Computed values

Ge₂SiC (P4̄m2), +3% (001) biaxial strain by DFT-PBEsol → elastic constant C33 170.2 GPa, elastic constant C44 90.85 GPa, energy relative to the unstrained cell 17.54 meV/atom, mean in-plane stress, positive in tension 5.544 GPa, Poisson's ratio (Hill average) 0.196, longitudinal speed of sound in a polycrystal 6.429 km/s
delafossite copper indium oxide, at 6 GPa by DFT-PBEsol → elastic constant C33 398.0 GPa, elastic constant C44 12.34 GPa, Poisson's ratio (Hill average) 0.403
AlNaSi (P4/nmm), at 4 GPa by DFT-PBEsol → elastic constant C33 98.58 GPa, elastic constant C44 25.75 GPa, Poisson's ratio (Hill average) 0.323, longitudinal speed of sound in a polycrystal 6.354 km/s, transverse speed of sound in a polycrystal 3.251 km/s, elastic Debye temperature 406.9 K [observed: AlNaSi (tetragonal anti-PbFCl type, P4/nmm) at ambient pressure: Debye temperature 385 K (calorimetric, low-temperature heat capacity)]
ordered Ga₀.₅Al₀.₅P (R3m) by DFT-PBEsol → elastic constant C33 171.0 GPa, elastic constant C44 43.36 GPa, Poisson's ratio (Hill average) 0.261, Vickers hardness (empirical estimate) 7.432 GPa, longitudinal speed of sound in a polycrystal 6.838 km/s, transverse speed of sound in a polycrystal 3.890 km/s
LiNbO₃ (LN) (P6₃) by DFT-PBEsol → elastic constant C33 261.1 GPa, elastic constant C44 95.93 GPa, Poisson's ratio (Hill average) 0.237, longitudinal speed of sound in a polycrystal 7.263 km/s, transverse speed of sound in a polycrystal 4.266 km/s, elastic Debye temperature 656.4 K [observed: LiNbO3 (R3c): longitudinal speed of sound 7340 m/s (single crystal, along transducer thickness), transverse speed of sound 3.57 km/s, Debye temperature 571 K (from elastic constants, niobium-rich crystal); LiNbO3 (trigonal, R3c): Poisson's ratio 0.258 (single crystal, 293 K, Hill average of single-crystal constants, adiabatic, resonance)]
SnGaBaH (P3m1) by DFT-PBEsol → elastic constant C33 49.48 GPa, elastic constant C44 34.51 GPa, Poisson's ratio (Hill average) 0.194, longitudinal speed of sound in a polycrystal 3.817 km/s, transverse speed of sound in a polycrystal 2.353 km/s, elastic Debye temperature 270.8 K
WSi₃C₄ (P3m1) by DFT-PBEsol → elastic constant C33 525.9 GPa, elastic constant C44 109.6 GPa, Poisson's ratio (Hill average) 0.237, longitudinal speed of sound in a polycrystal 8.427 km/s, transverse speed of sound in a polycrystal 4.950 km/s, elastic Debye temperature 736.1 K
IrCu (P6̄m2) by vdW-DF-cx → elastic constant C33 387.3 GPa, elastic constant C44 53.53 GPa, Poisson's ratio (Hill average) 0.339, longitudinal speed of sound in a polycrystal 4.815 km/s, transverse speed of sound in a polycrystal 2.379 km/s, elastic Debye temperature 336.6 K
B4 zinc(II) oxide, at 12 GPa by DFT-PBEsol → elastic constant C33 252.2 GPa, elastic constant C44 25.92 GPa, Poisson's ratio (Hill average) 0.432, longitudinal speed of sound in a polycrystal 6.205 km/s, transverse speed of sound in a polycrystal 2.153 km/s, elastic Debye temperature 327.7 K [observed: ZnO (P63mc) at ambient pressure: C33 210.9 GPa (single crystal), Poisson's ratio 0.358 (single crystal), longitudinal speed of sound 5.96 km/s (Voigt-Reuss-Hill average of measured elastic constants), transverse speed of sound 2868 m/s, or 2.868 km/s (ceramic, conventionally sintered, extrapolated to zero porosity, ultrasonic velocity); ZnO (hexagonal, P63mc) at ambient pressure: C44 42.47 GPa (single crystal, 298 K); ZnO (wurtzite, P63mc) at ambient pressure: Debye temperature 415.8 K (single crystal, 293 K, from elastic constants, ultrasonic pulse)]